Simulation summary

## NaCuC2 (space group P4/mmm), +1% strain along [100], no Poisson relaxation
LDA results
calculated band gap: 1.06 eV

## MgSnO2 (space group I4mm)
B3LYP results
calculated band gap: 3.41 eV

## CdZn3SeTe3 (space group R3m)
HISS results
calculated band gap: 2.15 eV

## Ba2HfZrO6 (space group P4/mmm), ε_biax = -1.6% in the (001) plane
DD-RSH-CAM results
calculated band gap: 5.93 eV

## K3RbGe2As4 (space group Cm)
HSE06 results
calculated band gap: 1.61 eV

## Na2CdSnS4 (space group I-4), +3.38% shear strain between [110] and [001]
HSE06 results
calculated band gap: 2.99 eV

## calcium monotelluride (CaTe) (space group P63/mmc), optimized at 1.5 GPa, initially NiAs-type
LDA results
calculated band gap: 1.41 eV
experiment: CaTe (Fm-3m) at ambient pressure: optical gap 4.1 eV

## InTi2C (space group R3m)
HSE12 results
calculated band gap: 0.00 eV
experiment: InTi2C (P63/mmc): band gap 0 eV (a metal, no gap)

## IrCuSn4 (space group P4/mmm)
HSEsol+SOC results
calculated band gap: 0.00 eV

## Hf3ON (space group R3m)
HISS results
calculated band gap: 0.00 eV

## Pt2AuCu5 (space group I4/mmm)
HSE06 results
calculated band gap: 0.00 eV

## Rb2HOCl (space group P21/m)
B1WC results
calculated band gap: 5.08 eV

## MoRh (space group Cmmm)
HSE06 results
calculated band gap: 0.00 eV
experiment: MoRh (phase not stated): band gap 0 eV (a metal, no gap)

## VTaNbC3 (space group P-3m1)
HSE06 results
calculated band gap: 0.00 eV

## NaNCO (space group Cmcm)
HSE06+D3(BJ) results
calculated band gap: 6.22 eV

## orthorhombic lanthanum yttriate (space group Pnma), +2.4% (001) biaxial strain, out-of-plane dimension fixed
DD-r²SCANH results
calculated band gap: 7.20 eV

## CdI2-type hafnium(IV) selenide, ε_biax = +1.5% in the (0001) plane
TASK results
calculated band gap: 1.41 eV
experiment: unstrained HfSe2 (P-3m1): band gap 1.13 eV

## Sc4Zr2Al2ON (space group I4/mmm)
PBEsol+SOC results
calculated band gap: 0.00 eV

## BeCdSe2 (space group Pmn21)
LDA results
calculated band gap: 1.21 eV

## dithallium telluride (Tl2Te) (space group P-3m1)
HSE06 results
calculated band gap: 0.38 eV

## CdHgZn2S4 (space group Cm), under an applied pressure of 6 GPa
PBEsol results
calculated band gap: 1.08 eV

## Cs3RbPd2Te3Se (space group P1)
PBEsol results
calculated band gap: 0.76 eV

## KLiTe (space group P4/nmm)
PBEsol results
calculated band gap: 2.49 eV

## A15-type V3Ge, [001]–[110] shear strain: +3.6%
TM results
calculated band gap: 0.00 eV
experiment: unstrained V3Ge (A15, Pm-3n): band gap 0 eV (a metal, no gap)